DFT results

compound & symmetry & functional & average volume per atom [Å³/atom] & measured \\
\hline
ScNi2Zn & Immm & PBEsol & 13.1 & - \\
InAl₄As₄Sb & Imm2 & PBEsol & 25.1 & - \\
YCN₂F & Cmcm & LDA & 11.0 & - \\
VNbMo₄ & P3̄m1 & HSE06 & 15.3 & - \\
Pt₃Ge₂ & Cmcm & r2SCAN & 16.2 & Pt3Ge2 (Pnma): volume = 15.83 Å³/atom (diffraction) \\
AlGa11 & Cm & HSE06 & 22.3 & - \\
K₂Li₂PbO₄ & C2/m & PBEsol & 13.4 & - \\
In2Al2GaP4As & Imm2 & PBEsol & 22.7 & - \\
CaAl₂As₂ & R3̄m & r2SCAN & 23.3 & - \\
Zn₃PdAg & C2/c & HSE06 & 15.1 & - \\
ordered Ba₀.₅Ca₀.₅Au & P4/mmm & MS-B86bl & 28.1 & - \\
W₂CuRh & Pmm2 & HSE06 & 14.1 & - \\